First-principles data

La<sub>2</sub>RhBi<sub>4</sub> (101) surface (P-4m2), Bi-terminated, with Bi and La beneath by r²SCAN+rVV10 → workfunction 4.44 eV
MnCo<sub>6</sub>Al<sub>5</sub> (001) surface (Cmmm), terminated by 3 Co, with 3 Al beneath by r²SCAN → workfunction 4.47 eV
PdPtZn (100) surface (Pm), terminated by half a plane of Pd, with Zn and Pd beneath by r²SCAN → workfunction 4.69 eV
Ca5AuZn2 (I4/mcm), (110) surface, ending in Zn over 2 Ca by r²SCAN → workfunction 3.18 eV
TiNbFe<sub>4</sub> (111) surface (F-43m), Ti-terminated, with Fe beneath by r²SCAN → workfunction 4.29 eV
La<sub>3</sub>Ag (001) surface (P4/mmm), La-terminated, with Ag beneath by r²SCAN → workfunction 3.06 eV
HfTi2Te6 (P-31m), (0001) surface, ending in 3 Te over HfTi2 by r²SCAN+rVV10 → workfunction 5.01 eV
IrAl3 (P63/mmc), (10-10) surface, ending in half a plane of Al over IrAl2 by r²SCAN → workfunction 3.73 eV
La<sub>3</sub>ZrSb<sub>5</sub> (0001) surface (P6<sub>3</sub>/mcm), La<sub>3</sub>Sb<sub>3</sub>-terminated, with ZrSb<sub>2</sub> beneath by r²SCAN+rVV10 → workfunction 3.62 eV
LiMgAuSn (100) surface (F-43m), terminated by half a plane of MgSn, with LiAu beneath by r²SCAN → workfunction 3.97 eV
Ca<sub>2</sub>N (0001) surface (R-3m), Ca-terminated, with N beneath by r²SCAN+rVV10 → workfunction 3.60 eV [experimental value: Ca2N (R-3m): work function = 2.6 eV (photoemission)]
BaMgZn<sub>2</sub>Al (101) surface (I-4m2), Mg-terminated, with Zn beneath by r²SCAN → workfunction 3.49 eV
La5RuTe2 (Pbam), (110) surface, ending in half a plane of Te over 2 La by r²SCAN+rVV10 → workfunction 2.90 eV
Pt<sub>7</sub>Cu (110) surface (Fm-3m), terminated by half a plane of Pt, with Pt<sub>3</sub>Cu beneath by r²SCAN → workfunction 5.26 eV
L21 Fe<sub>2</sub>TiAl (100) surface, terminated by 2 Fe, with TiAl beneath by r²SCAN → workfunction 4.06 eV
Y<sub>2</sub>Sc<sub>2</sub>O (110) surface (P4/mmm), terminated by 2 Y, with Sc<sub>2</sub>O beneath by r²SCAN → workfunction 2.97 eV
LaSnO (101) surface (P4/nmm), Sn-terminated, with O beneath by r²SCAN → workfunction 3.25 eV
Sc<sub>2</sub>GeS (10-14) surface (R-3m), Sc<sub>2</sub>GeS-terminated, with Sc<sub>2</sub>GeS beneath by r²SCAN → workfunction 4.01 eV
YRh<sub>5</sub> (10-11) surface (P6/mmm), terminated by half a plane of Rh, with Rh and Rh beneath by r²SCAN → workfunction 4.51 eV
YPd<sub>2</sub>Ge (010) surface (Pnma), YGe-terminated, with Pd beneath by r²SCAN → workfunction 3.59 eV
Cr2As (P4/nmm), (001) surface, ending in Cr over As by r²SCAN → workfunction 3.77 eV
Y<sub>4</sub>HfN<sub>5</sub> (101) surface (I4), N-terminated, with Y and N beneath by r²SCAN → workfunction 2.72 eV
Fe3S (I-4), (110) surface, ending in 2 Fe over S by r²SCAN → workfunction 4.61 eV
Ag<sub>3</sub>SbF<sub>12</sub> (001) surface (P-1), terminated by half a plane of F, with F and 2 F beneath by r²SCAN → workfunction 8.88 eV
SrCoGa<sub>4</sub> (100) surface (Pmma), Ga-terminated, with SrCoGa beneath by r²SCAN → workfunction 3.86 eV
Sn<sub>4</sub>P<sub>3</sub> (10-11) surface (R-3m), P-terminated, with Sn, Sn, P and Sn beneath by r²SCAN → workfunction 4.61 eV
EuCuP (10-12) surface (P6<sub>3</sub>/mmc), CuP-terminated, with 2 Eu beneath by r²SCAN → workfunction 3.15 eV
YZnAl (10-10) surface (P6<sub>3</sub>/mmc), ZnAl-terminated, with 2 Y beneath by r²SCAN → workfunction 4.74 eV
TiGeSi (001) surface (Fdd2), Si-terminated, with Ti beneath by r²SCAN → workfunction 4.67 eV
Ba<sub>2</sub>Cu<sub>3</sub>AuSb<sub>4</sub> (001) surface (P-4m2), terminated by half a plane of CuAu, with Sb beneath by r²SCAN → workfunction 4.90 eV
CaZn<sub>2</sub>Si<sub>2</sub> (001) surface (I4/mmm), terminated by half a plane of Ca, with Si beneath by r²SCAN → workfunction 3.38 eV
ScZr<sub>2</sub>Cu<sub>3</sub>Al<sub>3</sub> (011) surface (Amm2), Sc-terminated, with Cu beneath by r²SCAN → workfunction 3.36 eV